DFT results

PtMnPb2O6 (R-3) | PET-OMat-S (machine-learned potential) | wavenumber of the lowest-lying optical phonon at the Brillouin zone centre (negative if imaginary) 15.14 cm^-1
ordered Mo0.5W0.5Ir2Al (P4/mmm) | TM (remark: doubtful: it includes the strain energy of another functional's geometry) | heat of formation -0.6 eV atom⁻¹
C8H8Br4 (P21/c) | HSE06+D3 (remark: doubtful) | electron band mass 2.16 m_0
hexagonal LiO, +1.5% [1-100] uniaxial strain | PBEsol | mean atomic volume 8 A^3/atom [expt.: unstrained LiO (P63/mmc): volume 8.47 Å³/atom (diffraction)]